First-principles data

Task: estimate the DFT-r2SCAN result for the (112) surface of V2FeGe (space group P42/mmc).
Answer: work function Φ 4.02 eV

Task: estimate the r²SCAN+rVV10 result for the (101) surface of NaSn3Se4 (space group I4/mmm).
Answer: work function Φ 4.33 eV

Q: What does DFT-r2SCAN give for Zn$_2$PtSc (011) (space group Pmmn)?
A: The work function Φ is 3.55 eV.

Task: estimate the DFT-r2SCAN result for the (20-1) surface of UFeZn2 (space group P21/m).
Answer: work function Φ 3.87 eV

Task: estimate the DFT-r2SCAN result for ζ-Ta$_4$C$_3$ (10$\bar{1}$7) (space group R$\bar{3}$m).
Answer: work function Φ 3.85 eV

Task: estimate the DFT-r2SCAN result for the (110) surface of Mn2Pt5Ge (space group Pbam).
Answer: work function Φ 4.79 eV

Q: What does DFT-r2SCAN give for AgPdTb$_2$ (102) (space group P4/mmm)?
A: The work function Φ is 3.19 eV.

Q: What does DFT-r2SCAN give for Ga$_8$Ag$_3$Y$_3$ (012) (space group Immm)?
A: The work function Φ is 3.93 eV.

Q: What does DFT-r2SCAN give for CoNbB$_2$ (110) (space group Pnma)?
A: The work function Φ is 4.32 eV.

Q: What does DFT-r2SCAN give for the (130) surface of Ti3SnC (space group Cmcm)?
A: The work function Φ is 4.10 eV.

Q: What does DFT-r2SCAN give for HoPr$_2$Si$_2$ (111) (space group P4/mbm)?
A: The work function Φ is 3.62 eV.

Task: estimate the DFT-r2SCAN result for Rh$_2$NdP$_2$ (111) (space group P4/nmm).
Answer: work function Φ 4.14 eV

Experiment gives SrRuO3 (perovskite, Pnma) a work function of 5.2 eV.
Q: What does DFT-r2SCAN give for orthorhombic SRO (100)?
A: The work function Φ is 4.37 eV.

Task: estimate the r²SCAN+rVV10 result for In$_3$Zr$_5$Si (10$\bar{1}$0) (space group P6$_3$/mcm).
Answer: work function Φ 4.60 eV

Task: estimate the DFT-r2SCAN result for Tl$_3$Te$_2$ (10$\bar{1}$2) (space group P$\bar{3}$m1).
Answer: work function Φ 3.97 eV

Task: estimate the DFT-r2SCAN result for Pd$_6$ZrLa (113) (space group P4/mmm).
Answer: work function Φ 3.89 eV

Task: estimate the DFT-r2SCAN result for MgB (150) (space group Cmcm).
Answer: work function Φ 3.68 eV

Task: estimate the DFT-r2SCAN result for the (11-2) surface of Fe5Ge (space group C2/m).
Answer: work function Φ 4.64 eV

Experimentally, SrIrO3 (orthorhombic perovskite, Pnma) has a work function of 5.3 eV (film, XPS secondary electron cut-off).
Q: What does DFT-r2SCAN give for the (120) surface of perovskite SrIrO3 (space group Pnma)?
A: The work function Φ is 4.63 eV.

Q: What does DFT-r2SCAN give for InCaSrN (150) (space group Cmcm)?
A: The work function Φ is 2.80 eV.

Q: What does r²SCAN+rVV10 give for Bi$_2$Ca (010) (space group Cmcm)?
A: The work function Φ is 3.56 eV.

Task: estimate the DFT-r2SCAN result for Al$_3$Ag$_4$ (017) (space group Immm).
Answer: work function Φ 4.53 eV

Task: estimate the DFT-r2SCAN result for PtNi$_3$ (031) (space group Pmmm).
Answer: work function Φ 4.69 eV

Q: What does DFT-r2SCAN give for the (100) surface of Zr2O (space group Pbcn)?
A: The work function Φ is 4.10 eV.